First-principles data

[r2SCAN+rVV10] Cu2TlAlS4 (space group I-42m, tetragonal) (remark: doubtful: the gap is so narrow that the bands may be crossed or inverted): theoretical minimum vertical band gap = 0.043 eV
[DD-PBE0] reidite (zirconium silicate), ε_biax = +2.4% in the (001) plane, all other strains zero: theoretical minimum vertical band gap = 6.444 eV
[r2SCAN] YAg2Al (space group P63/mmc, hexagonal), lattice fixed to that of YPd2Al: ⟨dNN⟩ = 2.700 Å, average distance from the Ag site to its 11 nearest neighbors = 2.871 Å
[evGW0@r2SCAN] NaAg2AlCl6 (space group R3, rhombohedral): theoretical minimum vertical band gap = 5.400 eV
[WC] Ru2NiAl3 (space group P-3m1, trigonal), pressure: 5 GPa: atomic volume = 12.5 Å^3/atom
[PBEsol] Ca4N4SeS (space group C2): theoretical energy band gap = 0.00 eV
[HSE06] Pd3WSe5 (space group R3, rhombohedral) (remark: doubtful: it includes the strain energy of another functional's geometry): formation enthalpy = -0.04 eV per atom
[PBEsol] FeB-type manganese monoboride (space group Pnma, orthorhombic), (100) plane strained biaxially by -2%: atomic volume = 7.9 Å^3/atom [lab value: unstrained MnB (Pnma): volume 8.58 Å³/atom (diffraction)]
[HSE06] LuScO4 (space group Cm, monoclinic) (remark: doubtful): reciprocal of the direction-averaged inverse hole effective mass = 1.813 m_e
[evGW0@r2SCAN] Cd4Mg2Se5Te (space group P3m1), at 0.5 GPa: theoretical energy band gap = 1.41 eV
[r2SCAN+rVV10] NbSnS2Se2 (space group P-3m1, trigonal): theoretical energy band gap = 0.00 eV
[HSE06] MgZn2WN4 (space group I-42m, tetragonal): theoretical minimum vertical band gap = 3.564 eV